Simulation summary

| formula | space group | system | functional | remark | result | experimental value |
|---|---|---|---|---|---|---|
| Rh₅Pt₃ | P4/mmm | - | DFT (r2SCAN) | - | real relative permittivity (n² − k²) at 633 nm -30; ε″(633 nm) 30 | - |
| RaPa₂S₅ | I4/mcm | - | r2SCAN+rVV10 | - | E_form -2.1 eV/atom | - |
| Li₂ZnN₂H₂ | Pbcn | - | hybrid DFT (HSE06) | - | theoretical smallest valence-to-conduction band separation at the same k-point 3.18 eV; theoretical Eg (with SOC) 3.18 eV | - |
| CaLaNi₂Ga₄ | Amm2 | - | DFT (r2SCAN) | - | Ga 4s electron count per atom (filled states) 1.2; barycentre of the filled part of the Ga 4s band referenced to the Fermi energy -6.42 eV; Ga 4p electron count per atom (filled states) 2.3; barycentre of the filled part of the Ga 4p band referenced to the Fermi energy -2.79 eV | - |
| AuInGeSe₃ | Cmcm | - | hybrid DFT (HSE06) | - | theoretical smallest valence-to-conduction band separation at the same k-point 0.90 eV; theoretical Eg (with SOC) 0.84 eV; theoretical spin-orbit-corrected direct band-gap energy 0.87 eV | - |
| RbZnI₃ | Cmc2₁ | - | r2SCAN+rVV10 shifted to the HSE06 gap | - | refractive index n along [100] at λ = 589 nm 2.05; refractive index n along [010] at λ = 589 nm 1.97; nc(589 nm) 1.98 | - |
| YScNi₄ | F-43m | - | DFT (r2SCAN) | - | yttrium electric field gradient (Vzz) 0.00 ×10²¹ V/m²; scandium electric field gradient (Vzz) 0.00 ×10²¹ V/m²; nickel electric field gradient (Vzz) -3.78 ×10²¹ V/m²; EFG asymmetry parameter η at the Ni site 0.00; magnitude of e²qQ/h at the Ni site 14.8 MHz; highest pure quadrupole resonance frequency of nickel 7.41 MHz | - |
| MoCrB | Pnma | - | DFT (r2SCAN) | - | elastic stiffness C44 221 GPa; elastic stiffness C55 161 GPa; elastic stiffness C66 219 GPa | - |
| Sr₂Ir₂Zn₃ | C2/m | Mössbauer hyperfine parameters of 193Ir | DFT (r2SCAN) | - | Ir isomer shift relative to Ir metal 0.67 mm/s | - |
| In₂BiAs | I-42d | - | r2SCAN+rVV10 | - | modulus of elasticity in shear 21.9 GPa; Young modulus 56.9 GPa; Poisson's ratio σ 0.30; mass density 6.54 g cm⁻³; inverse volume compressibility 47.7 GPa; universal anisotropy factor AU 0.69 | - |
| La₂IrGa₂ | C2/m | - | DFT (r2SCAN) | - | shortest Ir–Ga bond length 2.56 Å; shortest La–Ir bond length 3.05 Å | - |
| Ra₃IrO₆ | C2/m | Mössbauer hyperfine parameters of 193Ir | DFT (r2SCAN) | - | Ir isomer shift relative to Ir metal 0.93 mm/s | - |
| La2Pd3PtSb4 | P-4m2 | - | DFT (r2SCAN) | - | Im ε_inter at ħω = 0.5 eV 60; Im ε_inter at ħω = 0.75 eV 48; Im ε_inter at ħω = 1 eV 28; Im ε_inter at ħω = 1.25 eV 17; Im ε_inter at ħω = 1.5 eV 14; Im ε_inter at ħω = 2 eV 17 | - |
| ZrSeS | P21/m | - | hybrid DFT (HSE06) | - | theoretical band gap Eg 1.3 eV | ZrSeS (alloy, P-3m1): band gap 1.32 eV (optical absorption) |
| MnSnSe₄ | P2/m | - | r2SCAN+rVV10 | - | volume 24 Å3/atom | - |
| C₈H₁₁Cl₂NPtSe | P-1 | - | r2SCAN+rVV10 shifted to the HSE06 gap | - | refractive index at 589 nm for light polarized at 34° to a 1.80; refractive index (589 nm, 47° from c) 1.96; 589 nm refractive index along an indicatrix axis inclined at 35° to b 2.02 | - |
| MgRuRhSn | F-43m | - | DFT (r2SCAN) | metallic, and in good metals electrons carry most of the heat | K/G 1.76; speed of longitudinal sound waves 5.70 km/s; speed of sound (transverse waves) 3.25 km/s; average elastic wave velocity vm 3.61 km/s; ΘD 431 K; minimum lattice thermal conductivity 1.1 W/m·K | - |
| La₂Au₆Sn | P-3m1 | - | DFT (r2SCAN) | - | elastic stiffness C11 112 GPa; elastic stiffness C12 76.4 GPa; elastic stiffness C13 90.1 GPa; elastic stiffness C33 144 GPa; elastic stiffness C44 31.2 GPa; elastic stiffness C14 15.1 GPa | - |
| Ni₉Ge₂Si | P4/mmm | - | DFT (r2SCAN) | - | modulus of elasticity in shear 104 GPa; Young modulus 271 GPa; Poisson's ratio σ 0.30; mass density 8.98 g cm⁻³; inverse volume compressibility 223 GPa; universal anisotropy factor AU 0.33 | - |
| BaOsGa₃ | Pm-3m | - | DFT (r2SCAN) | - | color coordinate L* 69; redness (a*) -1; colour coordinate b* -4; C* 4 | - |
| CsUTe₂Cl | P2₁/m | - | r2SCAN+rVV10 | - | E_form -1.5 eV/atom | - |
| TlIn₄I₅ | R-3m | - | r2SCAN+rVV10 | - | effective mass of electrons 0.29 m₀ | - |
| Cs₂K₂PuO₆ | C2/m | - | DFT (r2SCAN) | - | electron DOS mass mde 45 m₀; effective density of states in the conduction band at 300 K 7.7e+21 per cm³; energy separation between the two lowest conduction bands 1.09 eV; hole mass 4.7 m₀; density of states effective mass of holes 9.3 m₀; valence band effective density of states Nv at 300 K 7.1e+20 per cm³ | - |
| Y₂Ir₁₂P₇ | P-3 | - | DFT (r2SCAN) | - | elastic stiffness C15 -7.4 GPa | - |